First-principles data

Formula; Symmetry; System; Method; Result; experimental value
LuAcS3; Pnma; -; r2SCAN; theoretical VBM–CBM gap 1.05 eV; -
cubic O12 Sb5 Y3; I-43m, #217; -; r²SCAN+rVV10; total magnetic moment per atom 0.00 μB per atom; -
Sc2SnC; P63/mmc; -; phonons alone in r²SCAN, at 300 K; electron mean free path λ at 300 K (r2SCAN) 5.6 nm; -
KAcSiTe4; P21; -; HSE06; theoretical smallest direct gap 2.08 eV; -
Zr2O2SeS; P4mm; -; r2SCAN; volume 14.4 Å3/atom; -
orthorhombic I5 K2 N1 O1 Os1; Pnma, #62; -; r²SCAN+rVV10; "D_calc 4.74 g cm⁻³; signed distance to the hull of all other phases (positive above) 69 meV/atom; cohesive energy 3.32 eV per atom"; -
cubic Hf2 Pd1 Tc1; Fm-3m, #225; -; PBEsol; heat of formation -0.59 eV per atom; -
Ga2SbP; I-42d; temperature: 300; PET-MAD, anharmonic (SCPH), static frequency at 300 K, on a structure that the potential relaxed and DFT didn't; static-limit frequency of the softest q = 0 optical phonon at 300 K from SCPH with a machine-learned force field 74 cm^-1; -
orthorhombic Ag1 As1 S2; Cmc21, #36; -; r²SCAN+rVV10; heat of formation -0.10 eV per atom; -
tetragonal zinc fluoride; I4/m, #87; temperature: 300; Boltzmann equation in r²SCAN; BTE-calculated mean phonon thermal conductivity κph at 300 K using the r²SCAN functional 4.54 W/m·K; -
KCaRhH6; F-43m; -; at 0 K, r²SCAN; "maximum rij^S 7.77 pm/V; clamped n³r along the optimal direction 52.5 pm/V; max. n³r^S/ε (ε parallel to the field) 5.30 pm/V"; -
KAu3S2; P-3m1; -; HSE06; theoretical VBM–CBM gap 2.76 eV; -
tetragonal Cs2 F4 Hg1; I4/mmm, #139; -; r²SCAN+rVV10; theoretical VBM–CBM gap 2.49 eV; -
monoclinic Ta1 Te3; P21/m, #11; -; r²SCAN+rVV10, for the best-conducting or the mean polarisation; lowest plasmon resonance energy (max-conductivity or avg. polarization) 18.31 eV; -
Al6B19O30N5; Cm; -; HSE06; theoretical VBM–CBM gap 9.01 eV; -
BaSrTl6; P4/mmm; wavelength: 633, thickness: 10; PBE; "smallest principal plasma frequency ħω_p 5.83 eV; optical reflectivity at a wavelength of 633 nm 83 %; plasmonic figure of merit −ε′/ε″ at 633 nm 2.34; perceptual lightness L* 90; red–green coordinate a* 4; b* 5"; -
orthorhombic Br1 Cl1 N2; Pmma, #51; -; r²SCAN+D4; "D_calc 2.08 g cm⁻³; signed distance to the hull of all other phases (positive above) 21 meV/atom"; -
Ba(BF4)F; P3; -; r²SCAN+rVV10; static relative permittivity 7.4; -
trigonal Na2 Sb2 Th1; P-3m1, #164; -; r2SCAN; optical dielectric constant 10.30; -
MnP-type platinum silicide; -; -; r2SCAN; "hyperbolic bandwidth 0.00 eV; chroma C* 3; perceptual lightness L* 70; red–green coordinate a* 0.00; b* -3; smallest principal plasma frequency ħω_p 4.57 eV"; -
SrBiO3; R3; -; r2SCAN; "optical dielectric constant 7.06; min. optical phonon freq. (Γ point) 90 cm^-1; max. Gamma-point phonon frequency (incl. LO/TO splitting) 545 cm^-1; mean infrared-active phonon frequency 145 cm^-1"; -
L-antimony(III) oxyfluoride; -; -; r²SCAN+D4; volume 16.4 Å3/atom; volume = 16.62 Å³/atom (diffraction)
tetragonal Ba2 N2 S2 U1; I4/mmm, #139; -; r2SCAN; heat of formation -1.91 eV per atom; -
LiAuS; Fddd; -; r²SCAN+D4; "smallest energy separation to the next band among states near the valence band maximum 0.09 eV; minimum eigenvalue of the hole effective-mass tensor 0.31 mₑ; mh* along the heaviest direction 4.64 mₑ; energy separation between the highest and second-highest valence bands at the VBM k-point 0.15 eV; limited density-of-states mass mde for electrons 0.23 mₑ"; -
T2-MgAl2C2; P-3m1, #164; gap: HSE06, wavelength: 589, thickness: 500; r²SCAN with independent particles and HSE06's gap, at long wavelengths; "long-wavelength refractive index (IPA) 2.63; IPA birefringence Δn(0) in the static limit 0.196"; -
tetragonal Ba1 K3 Mg1 Si1; P4/nmm, #129; -; r2SCAN; "D_calc 1.63 g cm⁻³; cohesive energy 2.03 eV per atom; electronic DOS g(EF) 0.511 per eV per atom"; -
hexagonal Al3 Ba4 K1 Sb1 Zn2; P-6m2, #187; -; r2SCAN; total magnetic moment per atom 0.00 μB per atom; -
orthorhombic Ca1 O6 Pb1 Ti2; Pmc21, #26; -; r2SCAN; "D_calc 6.14 g cm⁻³; signed distance to the hull of all other phases (positive above) 21 meV/atom; cohesive energy 6.11 eV per atom"; -
orthorhombic Cs1 Ge1 Lu1 O4; Pna21, #33; -; r2SCAN; volume 20.7 Å3/atom; -
cubic Mo1 Si1; Pm-3m, #221; -; PBEsol; volume 13.8 Å3/atom; -
TaW; Pm-3m; -; r2SCAN; total magnetic moment per atom 0.00 μB per atom; -
rhombohedral B1 Be2 F2 Li1 O3; R32, #155; -; r²SCAN+rVV10; "D_calc 1.57 g cm⁻³; signed distance to the hull of all other phases (positive above) 121 meV/atom; cohesive energy 5.84 eV per atom"; -